Q: What does r²SCAN+rVV10 give for Ba1 Bi1 F5 (space group #14)?
A: The net spin moment is 0.0 Bohr magnetons per atom.

Task: estimate the HSE06 result for Lu2Mn2O7 (space group Fd-3m).
Answer: formation energy per atom -2.6 eV atom⁻¹

Q: What does HSE06 give for Ag2 Hg1 S3 Si1 Te1 (space group #8)?
A: The theoretical bandgap is 1.1 eV.

Q: What does r2SCAN give for the (001) surface of LiCaGe2 (space group Pnma)?
A: The surface energy is 0.7 J m-2.

Task: estimate the r2SCAN result for Ga1 Pt1 Ti6(210) surface (space group #200).
Answer: vacuum work function 3.9 eV

Task: estimate the r2SCAN result for Pd4AuBi (space group P4/mmm).
Answer: crystal density 13.66 g/cc, E_compound − E_competing phases -11 meV/atom, cohesion energy 3.90 eV atom⁻¹ and D(EF) 0.17 per eV per atom

Q: What does r2SCAN give for Ge1 O6 Si2(11-1) surface (space group #15)?
A: The VBM depth below vacuum is 8.6 eV.

Q: What does r²SCAN+rVV10 give for Bi3 O5 (space group #12)?
A: The theoretical bandgap is 0.0 eV.

Task: estimate the diffusion Monte Carlo on cohesion (with LDA's fixed nodes) result for C1 Mg1 N2 (space group #166).
Answer: cohesive energy E_coh from diffusion quantum Monte Carlo 5.433 eV atom⁻¹

Q: What does r²SCAN+rVV10 give for Mn1 S4 Sn1 Sr1 (space group #43)?
A: The crystal density is 3.70 g/cc, the E_compound − E_competing phases is 20 meV/atom and the cohesion energy is 4.28 eV atom⁻¹.

Task: estimate the r2SCAN result for VO(SeO3) (space group P21/c).
Answer: maximum on-site magnetic moment 0.69 μB, saturation magnetization 0.00 T and energy of the lowest non-ferromagnetic order relative to the ferromagnetic state -1 meV per magnetic atom

Q: What does r2SCAN give for Ba1 Nb1 O6 Sr1 Y1 (space group #216)?
A: The net spin moment is 0.0 Bohr magnetons per atom.

Q: What does r²SCAN+rVV10 give for OsBr2F2 (space group Cmmm)?
A: The theoretical bandgap is 1.3 eV.

Q: What does HSE06 give for F4 Te1 (space group #19)?
A: The theoretical bandgap is 5.9 eV.

Q: What does r2SCAN give for the (11-2) surface of RbHSeO3 (space group P-1)?
A: The surface energy is 0.2 J m-2.

Q: What does r2SCAN give for Al1 Zn2 Zr2 (space group #65)?
A: The formation energy per atom is -0.4 eV atom⁻¹.

Task: estimate the r²SCAN+U result for Mn3 O6 Te1 (space group #148) (remark: not an altermagnet).
Answer: current spin polarization along the optimal direction 0.00 %, maximum altermagnetic spin splitting 0.00 eV and mean altermagnetic spin-splitting energy ⟨ΔE⟩ 0.000 eV

Task: estimate the r²SCAN+rVV10 result for Cd1 Se1 Te1 Zn1 (space group #160).
Answer: modulus of rigidity (G) 19 GPa and elastic modulus 51 GPa

Task: estimate the r2SCAN result for Ti4TaC4 (space group I4/m).
Answer: net spin moment 0.0 Bohr magnetons per atom

Q: What does r2SCAN give for Ca2 Cl7 Cs3 (space group #139)?
A: The modulus of rigidity (G) is 11 GPa and the elastic modulus is 27 GPa.

Task: estimate the r²SCAN+U result for AgCoF5 (space group C2/c).
Answer: modulus of rigidity (G) 21 GPa and elastic modulus 52 GPa

Q: What does r2SCAN give for Cu8 Hf1 Mg3 (space group #156)?
A: The crystal density is 7.51 g/cc, the E_compound − E_competing phases is 4 meV/atom, the cohesion energy is 3.70 eV atom⁻¹ and the D(EF) is 0.50 per eV per atom.

Task: estimate the r2SCAN result for V2GeC (space group P63/mmc).
Answer: formation energy per atom -0.5 eV atom⁻¹

Task: estimate the r2SCAN result for Fe1 Ti1 (space group #221).
Answer: cell volume per atom 13 Å³/atom
In experiments on it, the volume is 13.18 Å³/atom (diffraction).